Heusler Co2FeSi, uniaxial [001] strain of -3.6%, laterally clamped
functional: r2SCAN
net magnetization: 1.5 μ_B/atom
experiment: unstrained Co2FeSi (L2_1 Heusler, Fm-3m): saturation moment per atom 1.492 μB (5 K, SQUID magnetometry)

trigonal manganese ditelluride [P-3m1]
functional: LDA
net magnetization: 0.7 μ_B/atom